formula  symmetry  system  functional  result  measured
NbSn3S8  C2/m  -  r²SCAN+D3(BJ)  lattice parameter a 13.35 angstrom; lattice parameter b 3.582 angstrom; c-axis length 12.84 angstrom; density ρ 4.345 g/cm3; average nearest-neighbour interatomic distance 2.521 angstrom; β (conventional cell) 118.5 degrees  -
HgMoIr2  P4/mmm  -  r²SCAN  lattice parameter a 2.845 angstrom; c-axis length 7.873 angstrom; density ρ 17.75 g/cm3; average nearest-neighbour interatomic distance 2.722 angstrom; average distance between Ir and its 12 nearest neighbours 2.827 angstrom  -
La2Cu3Ga4Al  P-4m2  -  r²SCAN  lattice parameter a 4.234 angstrom; c-axis length 10.44 angstrom  -
Zn2TiO4  P4322  -  r²SCAN  lattice parameter a 6.000 angstrom; c-axis length 8.379 angstrom  a = 6.007, c = 8.415 Å (powder XRD)
FePt5  C2/m  substitutional Co impurity at the Pt site (Co_Pt) (site 2 of 3), 1 in 40  r²SCAN  lattice parameter a 12.01 angstrom; lattice parameter b 2.757 angstrom; c-axis length 5.539 angstrom  -
Y5HfP6  C2/m  substitutional As impurity at the P site (As_P) (site 1 of 2), 1 in 18  r²SCAN  lattice parameter a 6.864 angstrom; lattice parameter b 11.88 angstrom; c-axis length 6.863 angstrom; doped-site bond distance d_avg, averaged over the 6 nearest neighbours 2.841 angstrom; ΔV_atom/V_atom 0.437 %  -
TlCO2H  Pnna  -  HSE06  lattice parameter a 7.105 angstrom; lattice parameter b 8.169 angstrom; c-axis length 6.056 angstrom; density ρ 4.713 g/cm3; average nearest-neighbour interatomic distance 1.466 angstrom; shortest interatomic contact 1.107 angstrom  -
ZnCdGe2As4  P1  -  r²SCAN  lattice parameter a 6.978 angstrom; lattice parameter b 6.983 angstrom; c-axis length 13.01 angstrom; density ρ 5.417 g/cm3; average nearest-neighbour interatomic distance 2.463 angstrom; average distance between Ge and its 4 nearest neighbours 2.446 angstrom  -
LiSr3NbO6  R-3c  substitutional Pt impurity at the Li site (Pt_Li), 1 in 4  r²SCAN  lattice parameter a 9.823 angstrom; c-axis length 11.29 angstrom; doped-site bond distance d_avg, averaged over the 6 nearest neighbours 2.505 angstrom; ΔV_atom/V_atom 1.742 %  -
ZrMoS2Te2  Cm  -  r²SCAN+D3(BJ)  lattice parameter a 13.21 angstrom; lattice parameter b 3.516 angstrom; c-axis length 6.174 angstrom; density ρ 5.945 g/cm3; average nearest-neighbour interatomic distance 2.564 angstrom; β (conventional cell) 99.37 degrees  -
HfNi4P2  P42/mnm  -  r²SCAN  lattice parameter a 6.871 angstrom; c-axis length 3.533 angstrom; density ρ 9.463 g/cm3; average nearest-neighbour interatomic distance 2.294 angstrom; shortest interatomic contact 2.221 angstrom  -
ordered In0.375Ga0.625Sb  P3m1  substitutional Cd impurity at the Ga site (Cd_Ga) (site 1 of 5), 1 in 15  r²SCAN  lattice parameter a 4.430 angstrom; c-axis length 29.48 angstrom; doped-site bond distance d_avg, averaged over the 4 nearest neighbours 2.796 angstrom; ΔV_atom/V_atom 0.216 %  -
CrZr2TaC4  Cmmm  -  r²SCAN  lattice parameter a 6.407 angstrom; lattice parameter b 9.051 angstrom; c-axis length 3.236 angstrom  -
Ta2Nb7  C2/m  -  r²SCAN  lattice parameter a 13.64 angstrom; lattice parameter b 4.668 angstrom; c-axis length 5.489 angstrom; density ρ 10.35 g/cm3; average nearest-neighbour interatomic distance 2.838 angstrom; β (conventional cell) 111.8 degrees  -
η2-AlCu  C2/m  substitutional Pd impurity at the Cu site (Pd_Cu) (site 2 of 3), 1 in 15  r²SCAN  lattice parameter a 11.99 angstrom; lattice parameter b 4.076 angstrom; c-axis length 6.876 angstrom; doped-site bond distance d_avg, averaged over the 11 nearest neighbours 2.617 angstrom; ΔV_atom/V_atom 0.975 %  -
MgZn5SSe5  Pm  substitutional P impurity at the Se site (P_Se) (site 5 of 5), 1 in 10  r²SCAN  lattice parameter a 6.904 angstrom; lattice parameter b 3.965 angstrom; c-axis length 9.852 angstrom; doped-site bond distance d_avg, averaged over the 4 nearest neighbours 2.328 angstrom; ΔV_atom/V_atom -1.140 %  -